Simulation summary

Formula & Symmetry & Case & lab value & Method & Result \\
\hline
ilmenite-type MgSnO3 & R-3 & +0.75% uniaxial strain along [0001] & unstrained MgSnO3 (rhombohedral, R-3): a = 5.234 Å & PBEsol & lattice constant a 5.271 Å; lattice constant c 14.21 Å; density 5.568 g/cm³; mean distance to the nearest neighbour 2.046 Å; shortest distance from Sn to its first shell of neighbours 2.042 Å; longest distance from Sn to its first shell of neighbours 2.140 Å \\
NbSnS3Se & P3m1 & - & - & r2SCAN+rVV10 & density of states within about 0.2 eV of the Fermi level 0.359 states/eV per atom \\
polar orthorhombic zirconium dioxide & - & - & ZrO2 (phase not stated): static permittivity = 25 & PBE & static dielectric constant 29 \\
LaTaO4 & Cmc21 & - & volume = 13.61 Å³/atom (diffraction) & PET-OMAD-S+D3(BJ) (machine-learned potential) & volume 14 Å³ per atom \\
Mn$_{3}$CoLi$_{2}$O$_{8}$ & R$\bar{3}$m & uniaxially strained by +3% along [11$\bar{2}$0] & - & PBE & magnetic moment 0.6 μB per atom \\
GeSi3O8 & C2 & -2.4% biaxial strain in the (001) plane & - & SCAN & electron effective mass 0.58 electron masses \\
WMn3Co4P4 & Pm & - & - & PBE & formation energy -0.6 eV per atom \\
TiSi2O6 & C222 & at 12 GPa & - & PBE & longest distance from O to its first shell of neighbours 1.778 Å; change in volume -10.13 % \\